| Compound | Symmetry | Case | Theory | Result | observed |
|---|---|---|---|---|---|
| KHAs$_2$O$_6$ | P2$_1$/c | (100)-plane biaxial strain: +3.6% | GGA-PBE | electron effective mass 0.55 mₑ | - |
| orthorhombic TiLaO$_3$ | Pnma | (001) in-plane biaxial strain of +1.5%, no out-of-plane cell relaxation | PET-OMat-S (machine-learned potential) | elastic strain energy 6.085 meV/atom; mean in-plane stress (negative in compression) 5.012 GPa | - |
| hexagonal close-packed Ta | - | - | revPBE | density of states N(E) averaged over approximately E$_F$ ± 0.2 eV 1.238 states/eV per atom; Fermi velocity averaged over the Fermi surface 4.990 10⁵ m/s | - |
| HfSeTe | P3m1 | - | PBE+D3(BJ) | a-axis lattice constant 3.793 angstrom; lattice constant c 6.375 angstrom; ρ$_{calc}$ 8.052 g/cc; average nearest-neighbor distance 2.732 angstrom; smallest first-neighbour distance of tellurium 2.880 angstrom; distance from tellurium to the furthest atom in its first coordination sphere 2.880 angstrom | - |
| BaSrPb2O6 | P4mm | - | MACE-MPA-0 (machine-learned potential) | lowest Γ-point phonon frequency excluding acoustic modes (imaginary reported as negative) -74.09 cm⁻¹ | - |
| In3GaO6 | R3 | -1.5% biaxial strain in the (0001) plane | HSE06@PBE | computed minimum direct energy gap 3.127 eV | - |
| Al$_2$CuRh | P4mm | (001)-plane biaxial strain: +1% | PET-MAD-S 1.6 (machine-learned potential) | elastic strain energy 1.800 meV/atom; mean in-plane stress (negative in compression) 2.137 GPa | - |
| ordered MoS$_{1.5}$Se$_{0.5}$ | P3m1 | - | PBE+D3(BJ) | computed bandgap energy 0.7 eV | MoS1.5Se0.5 (alloy, P63/mmc): optical gap 1.79 eV (1 layer, photoluminescence) |